Simulation summary

Ag₃Te (#221), neutral Ag vacancy, cell size N_atoms = 32 / r2SCAN+SOC / DOS within ~0.4 eV of EF 0.212 states/eV per atom
(101)-oriented YB₂C₂ surface (#140), t_film = 10.6 Å / DFT (r2SCAN) / DOS within ~0.2 eV of EF 0.184 states/eV per atom
delafossite PdCoO₂, W atom occupying a Co lattice site, W doping level: 14.3% / hybrid DFT (HSE06) / DOS within ~0.4 eV of EF 0.280 states/eV per atom
Y₅Ir₂O₁₂ (#12) / DFT (r2SCAN) (remark: doubtful) / atomic volume 13.2 Å³/atom
LaAuBi (P63/mmc) / PBEsol+D3(BJ) / calculated HOMO-LUMO energy gap ΔEHL 0.000 eV
(100)-oriented LaIrRhSnP surface (#129), t_film = 4.1 Å / DFT (r2SCAN) / DOS within ~0.2 eV of EF 0.563 states/eV per atom
Mg2Mo3O8 (P63mc), Zr substituting for Mg (4-fold site), 1 in 4 / hybrid DFT (HSE06) (remark: doubtful: it includes the strain energy of another functional's geometry) / substitutional energy -0.05 eV
Y2RuFe3 (P63/mmc), (10-10) surface, 13.1 Å film / DFT (PBEsol) / mean nearest-neighbor separation 2.594 Å / distance between the top and bottom atomic planes of the slab 11.95 Å / shortest interatomic distance 2.310 Å
SrCa₃Au₂O₄Cl₂ (#6) / DFT (PBEsol) / polycrystalline longitudinal elastic wave velocity vl 4.107 km s⁻¹ / transverse wave speed cT in a polycrystalline solid 2.000 km s⁻¹ / Debye temperature from elastic constants 249.7 K
CaIrInGa2Al (Pmma), Sr substituting for Ca, 1 in 4 / DFT (PBEsol) / substitutional energy 0.15 eV
Ti5Te (Cmmm) / DFT (r2SCAN) / atomic volume 17.7 Å³/atom
Zr₆PdTe₂ (#157), neutral Pd on the Zr site (12-fold site), 27-atom cell, chemical potentials of the pure elements / optB88-vdW (remark: doubtful: it includes the strain energy of another functional's geometry) / formation energy E_f 0.13 eV
Ca₂RuIrSn₄ (#38), Cu atom occupying an Ir lattice site, on 1 of 4 sublattice sites / hybrid DFT (HSE06) / DOS within ~0.4 eV of EF 0.349 states/eV per atom
InGa₃PSb₃ (#1) / GAM / calculated HOMO-LUMO energy gap ΔEHL 0.000 eV
InAl₂AsSb₂ (#1), neutral O at an interstitial site, cell size N_atoms = 48 / hybrid DFT (HSE06) / calculated largest energy gap near the Fermi level 0.890 eV
(100)-oriented Ta₅Au surface (#65), t_film = 5.1 Å / HISS / DOS within ~0.2 eV of EF 0.617 states/eV per atom
CuTa₂O₆ (#71), Ag atom occupying a Cu lattice site (site 2 of 2), on 1 of 4 sublattice sites / DFT (r2SCAN) / substitutional energy 1.43 eV
FrKCl2 (R-3m), (11-20) surface, 4.7 Å film / HLE16 / calculated Eg^dir 5.596 eV
IrInO₄ (#109) / optB88-vdW (remark: doubtful: it includes the strain energy of another functional's geometry) / formation energy -1.22 eV/atom
Cu₃AsTe₄ (#31) / DFT (PBEsol) / lowest Γ-point phonon frequency excluding acoustic modes (imaginary reported as negative) 35.94 cm-1
NaCl-type InP, Hf atom occupying an In lattice site, Hf doping level: 12.5% / DFT (PBEsol) / DOS within ~0.4 eV of EF 0.362 states/eV per atom
SrNiZnGe2 (F222) / DFT (LDA) / DOS within ~0.4 eV of EF 0.434 states/eV per atom
(100)-oriented HfNb₂TiO₈ surface (#44), t_film = 10.1 Å / DFT (r2SCAN) / mean nearest-neighbor separation 1.939 Å / distance between the top and bottom atomic planes of the slab 9.281 Å / shortest interatomic distance 1.801 Å
Ru₄Ir (#166) / hybrid DFT (HSE06) / calculated energy gap 0.00 eV
Rb₄Ag₂PAs (#38) / MACE-MPA-0 (machine-learned potential) / atomic volume 33.0 Å³/atom
ZrPdIn2 (Cmcm), (001) surface, 10.4 Å film / HISS / vacuum work function 4.19 eV
LaFeO₃ (#74) / HSE12 / maximum site-projected spin moment 4.237 μB; vs expt.: LaFeO3 (orthorhombic perovskite, Pnma): ordered moment = 3.9 μB (for Fe)
rhombohedral Al₄C₃ (#166), Li atom occupying an Al lattice site (site 2 of 2), on 1 of 16 sublattice sites / SCAN (remark: doubtful: the moment doesn't fit the electron count, so bands are partly filled on this k-mesh) / calculated largest energy gap near the Fermi level 1.895 eV / calculated HOMO-LUMO energy gap ΔEHL 0.000 eV; vs expt.: undoped Al4C3 (R-3m): band gap = 3.0 eV (approximate value)
CuAsSe₂ (#62), nanosheet, 2-layer-thick film / HSE12s+SOC / calculated energy gap 0.58 eV
IrPt₇ (#225), neutral Ir on the Pt site (next to 2 Ir and 10 Pt), Pt-rich environment, 32 atoms per supercell / DFT (PBEsol) (remark: doubtful) / formation energy E_f -0.24 eV
In₃Ga₂AlP₆ (#6), neutral In vacancy (site 3 of 3), cell size N_atoms = 24 / PBEsol+D3(BJ) (remark: doubtful: the moment doesn't fit the electron count, so bands are partly filled on this k-mesh) / M_tot per cell 0.842 μB / maximum site-projected spin moment 0.139 μB
YScIn₂N₄ (#11) / hybrid DFT (HSE06) / shortest interatomic distance 2.238 Å